Calculated properties

DFT (r2SCAN) gives PtRu in P-6m2, No. 187 (-3% equibiaxial strain in (11-20)) a volume per atom of 14 Å3/atom.
MACE-MPA-0 (machine-learned potential) predicts that PdRuGeSi in P4mm, No. 99 has a volume per atom of 14 Å3/atom.
rVV10 predicts that hexagonal boron nitride has a volume per atom of 9 Å3/atom. In the lab, it shows a volume of 9.04 Å³/atom (diffraction).
DFT (PBE) predicts that Sn2ScKO6 in Pmm2, No. 25 (+0.75% equibiaxial strain in (010)) has a volume per atom of 14 Å3/atom.
DFT-LDA predicts that iron in Im-3m, No. 229 (+0.8% equibiaxial strain in (001)) has a volume per atom of 10 Å3/atom. As measured, unstrained Fe (Im-3m) has a volume of 11.64 Å³/atom (10 K, diffraction).
PET-MAD-S 1.6 (machine-learned potential) gives ScAlN2 in R-3m a volume per atom of 10 Å3/atom.
DFT (PBEsol) gives Mg2LaTaO6 in R-3 (+1% biaxial strain in the (0001) plane) a volume per atom of 13 Å3/atom.
DFT (r2SCAN) predicts that TaW3Si5 in Cm, No. 8 has a volume per atom of 14 Å3/atom.
PET-MAD-S 1.6 (machine-learned potential) predicts that Mg3SeTe2 in Imm2, No. 44 (+1.5% axial strain in the [100] direction) has a volume per atom of 31 Å3/atom.
PET-OMat-S (machine-learned potential) predicts that Zn2MgO3 in P63mc, No. 186 has a volume per atom of 12 Å3/atom.
PET-MAD-S 1.6+D3(BJ) (machine-learned potential) predicts that Sc2InGaY2N6 in C2 has a volume per atom of 12 Å3/atom.
DFT (r2SCAN) gives 1T-vanadium ditelluride in P-3m1, No. 164 (remark: doubtful) a volume per atom of 28 Å3/atom. In experiments on VTe2 (C2/m), the volume is 24.47 Å³/atom (diffraction).
PBE+D3(BJ) predicts that CdTe5 in Pmna, No. 53 (+1% axial strain in the [010] direction) has a volume per atom of 31 Å3/atom.
PET-OMat-S (machine-learned potential) gives PbIn2P2 in Cmcm, No. 63 (-0.8% axial strain in the [100] direction) a volume per atom of 26 Å3/atom.
Stillinger-Weber (force field) predicts that Zn8S5Se3 in P3m1, No. 156 has a volume per atom of 21 Å3/atom.
EAM (force field) gives Fe3Co2Ni in Cmmm (-1% biaxial strain in the (001) plane) (remark: doubtful: it relaxed to a cell whose proportions differ from the given one's by over 8%) a volume per atom of 11 Å3/atom.
DFT (PBE) gives TiSnBa2O6 in Fm-3m, No. 225 a volume per atom of 14 Å3/atom.
DFT (PBEsol) gives ZnK4AsP in R3m, No. 160 a volume per atom of 34 Å3/atom.
Buckingham (force field) predicts that anatase titanium dioxide (pressure: 6 GPa) has a volume per atom of 11 Å3/atom. In the lab, TiO2 (I41/amd) at ambient pressure shows a volume of 11.36 Å³/atom (diffraction).
PBEsol+D3(BJ) predicts that mercurous chloride in Pm-3m, No. 221 has a volume per atom of 21 Å3/atom. In the lab, HgCl (I4/mmm) shows a volume of 27.35 Å³/atom (diffraction).
DFT (r2SCAN) gives AlGaP2 in P3m1, No. 156 a volume per atom of 20 Å3/atom.
DFT (PBEsol) predicts that GaAuCu2 in Fm-3m, No. 225 has a volume per atom of 14 Å3/atom.
DFT (r2SCAN) predicts that GeSiO4 in F-43m, No. 216 has a volume per atom of 19 Å3/atom.
DFT (PBEsol) gives AlCuLa4O8 in C2/m, No. 12 (-2.4% equibiaxial strain in (010)) a volume per atom of 13 Å3/atom.
DFT (PBE) predicts that rock-salt PbSe in Fm-3m has a volume per atom of 30 Å3/atom. Measurements on it find a volume of 28.45 Å³/atom (120 K, diffraction).
PET-OMAD-S (machine-learned potential) gives Al3Sc2YN6 in C2/m, No. 12 (+1% equibiaxial strain in (001)) a volume per atom of 11 Å3/atom.
MACE-MPA-0 (machine-learned potential) predicts that Ru6MoNb in P-6m2, No. 187 has a volume per atom of 15 Å3/atom.
DFT (PBEsol) predicts that Al3As2Sb in P2/m, No. 10 has a volume per atom of 20 Å3/atom.
DFT (r2SCAN) gives L12 In3Sc a volume per atom of 23 Å3/atom. In the lab, it shows a volume of 22.18 Å³/atom (diffraction).
DFT (r2SCAN) predicts that VMnNaF6 in P42nm, No. 102 has a volume per atom of 13 Å3/atom.
DFT (r2SCAN) predicts that HgCaOS in P63mc, No. 186 (-0.8% equibiaxial strain in (0001)) has a volume per atom of 20 Å3/atom.
MACE-MPA-0 (machine-learned potential) predicts that RhRu in Pm-3m, No. 221 has a volume per atom of 15 Å3/atom.